Simulation summary

BC8 Si, Mo at a substitutional site, 1 in 64 by r²SCANh (remark: doubtful: a hybrid seldom loses a moment, so this one has probably kept a false state from its start) -> calculated widest gap near the Fermi level 0.339 eV, calculated gap between filled and empty levels 0.339 eV, net spin moment of the cell 0.000 μB, largest spin moment on one atom 1.039 μB; vs experimental value: undoped Si (Ia-3): band gap 0.03 eV (far-infrared transmission)
In3Ga4P7 in R3m, no. 160 by hybrid DFT (HSE06) -> calculated widest gap near the Fermi level 1.605 eV, calculated gap between filled and empty levels 1.605 eV
Mg2C3 in C2/m, no. 12, Sn on the Mg site, 1 in 24 by mTASK -> calculated widest gap near the Fermi level 1.549 eV, calculated gap between filled and empty levels 1.549 eV
Ge11Si5 in Cm by hybrid DFT (HSE06) -> calculated widest gap near the Fermi level 1.046 eV, calculated gap between filled and empty levels 1.046 eV
HgZn3Te4 in Pmn21 by evGW@r²SCAN -> calculated widest gap near the Fermi level 1.744 eV, calculated gap between filled and empty levels 1.744 eV
Sr2SnO4 in Cmce, no. 64, Zr on the Sr site, 1 in 8 by DFT (r2SCAN) -> calculated widest gap near the Fermi level 2.439 eV, calculated gap between filled and empty levels 2.439 eV; vs experimental value: undoped Sr2SnO4 (Cmce): optical gap 4.6 eV (roughly, at an unstated temperature, by optical absorption)
LuTaO4 in P2/c, no. 13 by Hartree-Fock -> calculated widest gap near the Fermi level 14.74 eV, calculated gap between filled and empty levels 14.74 eV
ordered Sc0.75In0.25N in Cmmm, no. 65, Zr on the Sc site (site 3 of 3), 1 in 12 by hybrid DFT (HSE06) -> calculated widest gap near the Fermi level 1.581 eV, calculated gap between filled and empty levels 0.000 eV
ScInGe2O7 in C2, no. 5 by r²SCAN+rVV10 -> calculated widest gap near the Fermi level 3.642 eV, calculated gap between filled and empty levels 3.642 eV
Cd2ZnS3 in Cm, no. 8, neutral Zn vacancy (site 2 of 2), 36-atom cell by r²SCAN+D3(BJ) (remark: doubtful: the moment doesn't fit the electron count, so bands are partly filled on this k-mesh) -> calculated widest gap near the Fermi level 1.855 eV, calculated gap between filled and empty levels 0.000 eV
BaSe3 in Pc, no. 7, neutral Se vacancy (site 2 of 3), 32-atom cell by hybrid DFT (HSE06) -> calculated widest gap near the Fermi level 1.580 eV, calculated gap between filled and empty levels 1.580 eV; vs experimental value: undoped BaSe3 (P-421m): band gap 1.6 eV (powder, optical absorption edge)
Cd2MnSbO6 in C2/m, Hg substituting for Cd, 1 in 8 by M08-SO (remark: not the ground state) -> calculated widest gap near the Fermi level 5.823 eV, calculated gap between filled and empty levels 5.823 eV, net spin moment of the cell 16 μB, largest spin moment on one atom 3.962 μB
AgSe2O5 in P-1, Cd substituting for Ag, 1 in 4 by HSE06+D3(BJ) -> calculated widest gap near the Fermi level 1.653 eV, calculated gap between filled and empty levels 1.452 eV, net spin moment of the cell 1 μB, largest spin moment on one atom 0.490 μB
RbNa2AcI6 in R3, no. 146 by HSEsol -> calculated widest gap near the Fermi level 4.733 eV, calculated gap between filled and empty levels 4.733 eV
chalcopyrite CdGeAs2 in I-42d, no. 122, Ru on the Ge site, 25% Ru by hybrid DFT (HSE06) -> calculated widest gap near the Fermi level 0.526 eV, calculated gap between filled and empty levels 0.526 eV; vs experimental value: undoped CdGeAs2 (I-42d): band gap 0.53 eV
Zn3STe2 in P63mc, Se substituting for S, 1 in 8 by M05 -> calculated widest gap near the Fermi level 2.137 eV, calculated gap between filled and empty levels 2.137 eV